First-principles data

With SG4, we obtain for Al7P2As3Bi2 (space group R3m) (+1.6% biaxial strain in the (0001) plane) a cell volume per atom of 24.7 A^3/atom.
With r²SCAN, we obtain for Tl3NbO4 (space group I-42m) a cell volume per atom of 22.6 A^3/atom.
When Cr5B3 (I4/mcm) is measured, the volume is 9.91 Å³/atom (diffraction). Calculations on Cr5B3 (space group I4/mcm) with r²SCAN yield a cell volume per atom of 9.0 A^3/atom.
With PBEsol, we obtain for ZnHgSeTe (space group P3m1) a cell volume per atom of 28.3 A^3/atom.